Ni5Cu2 (C2/m); r2SCAN; V/N 10.8 Å³ per atom
Sn2GeS6 (P-31m, No. 162); HSE06; theoretical band gap 2.04 eV
LiAlSiO4 (I212121); r2SCAN; mass density 2.95 g/cm³; energy relative to competing phases 66 meV per atom; E_coh 6.00 eV/atom; vs measured: LiAlSiO4 (eucryptite): density 2.6 g/cm³
BiOF (P-43m); PBEsol; net magnetic moment μ 0.00 μ_B/atom
K2ZnSi2O6 (C2221); LDA; V/N 13.5 Å³ per atom; vs measured: volume 14.29 Å³/atom (293 K, diffraction)
SrLaAsSe (P4/mmm); r²SCAN+rVV10; formation energy -2.06 eV/atom
ordered K0.875Li0.125ScCl2F2 (Fmm2, No. 42); r2SCAN; formation energy -3.19 eV/atom
MgHgGeS4 (I-4, No. 82), (110)-oriented surface; r²SCAN+rVV10; ionisation energy I at the semilocal level 6.73 eV; depth of the conduction band minimum below the vacuum level in semilocal DFT 4.70 eV